orthorhombic MgZr3Ir2NiAl2 (space group Amm2) was studied in SevenNet-0 (machine-learned potential), where its bulk modulus equals 123 GPa.

orthorhombic Ag2BiInS4 (space group Pmn2_1) was studied in PET-MAD-S 1.6 (machine-learned potential), where its bulk modulus equals 39 GPa.

rhombohedral Sc3InS6 (space group R3) was studied in DFT-PBEsol, where its bulk modulus equals 85 GPa.

Within rVV10, Ga4Se3S (space group Pmc21) is found to have a bulk modulus of 32 GPa.

Within PET-OMat-S (machine-learned potential), monoclinic AlInGa2P3Sb (space group Pm) is found to have a bulk modulus of 62 GPa.

Within DFT-PBEsol, In4P2AsSb (space group P3m1) is found to have a bulk modulus of 56 GPa.

Within DFT (r2SCAN), AlIn3N4 (space group Pm-3m) is found to have a bulk modulus of 201 GPa.

Within SevenNet-l3i5 (machine-learned potential), tetragonal Sc3HfCu2 (space group P4mm) is found to have a bulk modulus of 69 GPa.

ScV2 (space group I4/mmm) was studied in DFT-PBEsol, where its bulk modulus equals 115 GPa.

rhombohedral PtAl4Si (space group R-3m) was studied in MACE-MPA-0 (machine-learned potential), where its bulk modulus equals 95 GPa.

Sc5P4Se (space group I4/m) was studied in PET-OMat-S (machine-learned potential), where its bulk modulus equals 94 GPa.

Within SevenNet-l3i5 (machine-learned potential), orthorhombic FeZn2 (space group Cmcm) is found to have a bulk modulus of 100 GPa.

tetragonal YNpSb2 (space group P4/mmm) was studied in DFT (r2SCAN) (remark: doubtful), where its bulk modulus equals 60 GPa.

Within SevenNet-0 (machine-learned potential), TiCo8 (space group I4/mmm) is found to have a bulk modulus of 140 GPa.

monoclinic Ti4AlSb (space group C2/m) was studied in MACE-MPA-0 (machine-learned potential), where its bulk modulus equals 121 GPa.

Within PET-OMat-S (machine-learned potential), rhombohedral Co2PtNi2 (space group R-3m) is found to have a bulk modulus of 194 GPa.

monoclinic In3Ga5Se4S4 (space group Pm) was studied in PET-OMat-S+D3(BJ) (machine-learned potential), where its bulk modulus equals 31 GPa.

Within SevenNet-l3i5 (machine-learned potential), trigonal Rb2MgCrH6 (space group P-3m1) is found to have a bulk modulus of 13 GPa.

tetragonal NaGaSe2 (space group I-42d) was studied in MACE-MPA-0 (machine-learned potential), where its bulk modulus equals 28 GPa.

cubic Y3Fe4Ga4 (space group I-43m) was studied in PET-OMat-S (machine-learned potential), where its bulk modulus equals 79 GPa.

Within DFT (r2SCAN), tetragonal ScMnRuSi2 (space group I-4m2) is found to have a bulk modulus of 153 GPa.

Ba6NiAu (space group P-31c) was studied in DFT-PBEsol, where its bulk modulus equals 14 GPa.

Within DFT (r2SCAN), ZrTi3Ta2Ge4 (space group Amm2) is found to have a bulk modulus of 160 GPa.

orthorhombic ZrNb7Ni (space group Imm2) was studied in PET-OMat-S (machine-learned potential), where its bulk modulus equals 160 GPa.

monoclinic Na6LaLuAs4 (space group C2/m) was studied in PET-OMAD-S (machine-learned potential), where its bulk modulus equals 39 GPa.

tetragonal Nb4Mo3Cr (space group P4/mmm) was studied in DFT-PBEsol, where its bulk modulus equals 228 GPa.

monoclinic BaSrIrGa (space group Cm) was studied in DFT (r2SCAN), where its bulk modulus equals 25 GPa.

monoclinic CdHgZn2Te4 (space group Pm) was studied in GAM, where its bulk modulus equals 30 GPa.

rhombohedral Rh2Pd3 (space group R-3m) was studied in PET-OMat-S (machine-learned potential), where its bulk modulus equals 184 GPa.

Within DFT (r2SCAN), rhombohedral CoSi (cobalt monosilicide) (space group R-3m) is found to have a bulk modulus of 219 GPa. As measured, CoSi (P213) has a bulk modulus of 207 GPa.

tetragonal V4Co5 (space group I4/mmm) was studied in MEAM (force field), where its bulk modulus equals 175 GPa.

Within DFT-PBEsol, monoclinic Mg5HfAu6 (space group C2/m) is found to have a bulk modulus of 97 GPa.